DFT results

We ran r2SCAN meta-GGA on orthorhombic manganese iron cobalt phosphide (Mn2FeCoP2) [No. 26] and found that its largest site-resolved magnetic moment is 3.46 Bohr magnetons, its μ0M is 0.00 T, its magnitude of the spin polarization at the Fermi level is 0.00 % and its FM stabilisation energy against the most favourable competing order is -18 meV per magnetic atom.
When orthorhombic uranium nickel carbide (U2NiC3) [No. 62] is calculated with r2SCAN meta-GGA, the largest site-resolved magnetic moment is 1.28 Bohr magnetons, the μ0M is 0.00 T, the magnitude of the spin polarization at the Fermi level is 0.00 % and the FM stabilisation energy against the most favourable competing order is -27 meV per magnetic atom.
We ran r2SCAN meta-GGA on triclinic Nb2Ti3Fe3Li4O16 [No. 1] and found that its largest site-resolved magnetic moment is 3.50 Bohr magnetons, its μ0M is 0.00 T and its FM stabilisation energy against the most favourable competing order is -5 meV per magnetic atom.
When cubic intermetallic HfTi2Mn [No. 216] is calculated with r2SCAN meta-GGA, the largest site-resolved magnetic moment is 3.39 Bohr magnetons, the μ0M is 0.19 T and the magnitude of the spin polarization at the Fermi level is 78 %.
We ran r2SCAN meta-GGA on tetragonal intermetallic Mn4Co5Zn [No. 123] (remark: the magnetic order is undecided) and found that its largest site-resolved magnetic moment is 3.02 Bohr magnetons, its μ0M is 0.00 T, its magnitude of the spin polarization at the Fermi level is 0.00 % and its FM stabilisation energy against the most favourable competing order is -3 meV per magnetic atom.
We ran r2SCAN+U on BaTi6O12 [I4/m] (remark: the magnetic order is undecided) and found that its largest site-resolved magnetic moment is 0.33 Bohr magnetons, its μ0M is 0.10 T and its FM stabilisation energy against the most favourable competing order is 0.0 meV per magnetic atom.
We ran r2SCAN meta-GGA on monoclinic yttrium iridium oxide (YIrO4) [No. 14] and found that its largest site-resolved magnetic moment is 0.71 Bohr magnetons, its μ0M is 0.00 T and its FM stabilisation energy against the most favourable competing order is -41 meV per magnetic atom.
We ran HSE06 hybrid DFT on pyrochlore Mn2Lu2O7 and found that its largest site-resolved magnetic moment is 2.68 Bohr magnetons, its μ0M is 0.60 T and its FM stabilisation energy against the most favourable competing order is 6 meV per magnetic atom. In the lab, it shows a saturation moment per atom of 0.4727 μB (powder, 5 K, magnetization versus field).
When Nb2Fe3Co [P63/mmc] is calculated with r2SCAN meta-GGA, the largest site-resolved magnetic moment is 2.62 Bohr magnetons, the μ0M is 1.27 T, the magnitude of the spin polarization at the Fermi level is 18 % and the FM stabilisation energy against the most favourable competing order is 4 meV per magnetic atom.
When Li8Ta7WO24 [P1] is calculated with r2SCAN meta-GGA (remark: the magnetic order is undecided), the largest site-resolved magnetic moment is 0.32 Bohr magnetons, the μ0M is 0.03 T and the FM stabilisation energy against the most favourable competing order is -1 meV per magnetic atom.
When tetragonal rubidium manganese fluoride (Rb4Mn3F10) [No. 139] is calculated with r2SCAN+U, the largest site-resolved magnetic moment is 4.26 Bohr magnetons, the μ0M is 0.00 T and the FM stabilisation energy against the most favourable competing order is -26 meV per magnetic atom.
We ran r2SCAN+rVV10 on hexagonal intermetallic ScZr [No. 187] (remark: the magnetic order is undecided) and found that its largest site-resolved magnetic moment is 0.14 Bohr magnetons, its μ0M is 0.07 T, its magnitude of the spin polarization at the Fermi level is 4 % and its FM stabilisation energy against the most favourable competing order is 4 meV per magnetic atom.
We ran r2SCAN meta-GGA on trigonal titanium tantalum carbide (TiTaC) [No. 156] and found that its largest site-resolved magnetic moment is 0.14 Bohr magnetons, its μ0M is 0.15 T and its magnitude of the spin polarization at the Fermi level is 36 %.
When tetragonal zirconium tantalum carbide (Zr4TaC4) [No. 87] is calculated with r2SCAN meta-GGA (remark: the magnetic order is undecided), the largest site-resolved magnetic moment is 0.11 Bohr magnetons, the μ0M is 0.03 T and the magnitude of the spin polarization at the Fermi level is 4 %.
We ran r2SCAN meta-GGA on tetragonal intermetallic MoCr4 [No. 87] and found that its largest site-resolved magnetic moment is 2.32 Bohr magnetons, its μ0M is 0.00 T, its magnitude of the spin polarization at the Fermi level is 0.00 % and its FM stabilisation energy against the most favourable competing order is -226 meV per magnetic atom.
We ran r2SCAN meta-GGA on orthorhombic manganese cobalt ruthenium arsenide (Mn3CoRu2As3) [No. 38] and found that its largest site-resolved magnetic moment is 3.82 Bohr magnetons, its μ0M is 1.05 T, its magnitude of the spin polarization at the Fermi level is 41 % and its FM stabilisation energy against the most favourable competing order is 30 meV per magnetic atom.